Computed values

Pb2Sb2S3Po2 (space group P-3m1) | rVV10 | volume 30.2 Å^3/atom
Y5Cu4Ga (space group P4/mmm), at 2 GPa | MACE-MPA-0 (machine-learned potential) | volume 21.1 Å^3/atom
CdHgZn2Te4 (space group Amm2), Cm order with 46% unlike pairs | MACE-MPA-0+D3(BJ) (machine-learned potential) | volume 31.8 Å^3/atom
SrMg4O5 (space group C2/m), +1.5% biaxial strain in the (001) plane | PET-OMat-S (machine-learned potential) | volume 11.8 Å^3/atom
2H-CuAlO2 (space group P63/mmc), +0.5% biaxial strain in the (10-10) plane | rigid-ion Morse (force field) | volume 9.9 Å^3/atom [measured: unstrained CuAlO2 (P63/mmc): volume = 9.99 Å³/atom (diffraction)]
Ba3Mg4Zn2Sb6 (space group P31m), -2.4% uniaxial strain along [11-20] | r2SCAN | volume 31.0 Å^3/atom
Y8C2BiPb3 (space group Amm2), +1.6% biaxial strain in the (001) plane | PBEsol | volume 26.4 Å^3/atom
Ta3Cr2Mo4 (space group P-3m1) | HSE06 | volume 15.3 Å^3/atom
N3Br (space group Cmc2_1), at 4 GPa | LDA | volume 13.7 Å^3/atom
TaMnAl2 (space group P4/mmm) | PET-OMat-S (machine-learned potential) | volume 15.0 Å^3/atom
K2GeCl6 (space group I4/m) | MS-B86bl | volume 30.6 Å^3/atom
ZrTiMoPd (space group P4mm) | PET-OMat-S (machine-learned potential) | volume 17.3 Å^3/atom
MoIr3Ni2 (space group C2/m) | PBEsol | volume 13.2 Å^3/atom
Cr2Ga (space group I4/mcm) | r2SCAN (remark: doubtful: it relaxed to a cell whose proportions differ from the given one's by over 8%) | volume 13.4 Å^3/atom
Mg2MnCl6 (space group C2/m), spins alternating (010) planes | r2SCAN+rVV10 | volume 22.0 Å^3/atom
V4Mo3Os2 (space group P-3m1), at 8 GPa | r2SCAN | volume 13.7 Å^3/atom
ZrTi2SnS8 (space group P3m1) | rVV10 | volume 21.8 Å^3/atom
Au4Sn3Sb (space group I4/mmm) | PBEsol | volume 22.5 Å^3/atom
cubic BaMoO3 | HSE12 | volume 12.9 Å^3/atom
Mg2Ge2P3As (space group Pm), -3% uniaxial strain along [001] | r2SCAN0 | volume 22.2 Å^3/atom
Pt (space group Fm-3m) | HSE06 | volume 15.1 Å^3/atom [measured: volume = 15.09 Å³/atom (diffraction)]
Mg2Zn3S2O3 (space group P1) | r2SCAN | volume 14.8 Å^3/atom
ZrTi2C3 (space group Immm) | PET-OMAD-S (machine-learned potential) | volume 10.9 Å^3/atom
TaMoCN (space group P3m1), P3m1 order with 19% unlike pairs | PBEsol | volume 10.5 Å^3/atom
ScAgZn6 (space group Cmmm), Cmmm order | r2SCAN | volume 15.8 Å^3/atom
CaMoF6 (space group Fm-3m) | OFR2 | volume 18.4 Å^3/atom
Sr5Ga5Sn (space group P-6m2) | PBEsol | volume 26.7 Å^3/atom
CoRuBr6 (space group C2/m) | rev-vdW-DF2 (remark: doubtful) | volume 25.2 Å^3/atom
LaNiO2 (space group P4/mmm), at 5 GPa | HSEsol | volume 12.4 Å^3/atom
AuAgBr6 (space group P312) | LDA | volume 25.3 Å^3/atom
CO2 (space group P4_2/mnm), at 6 GPa | rVV10 | volume 10.8 Å^3/atom [measured: CO2 (Pa-3) at ambient pressure: volume = 14.82 Å³/atom (150 K, diffraction)]
ZnSnSCl2 (space group Cmcm) | r2SCAN+rVV10 | volume 22.3 Å^3/atom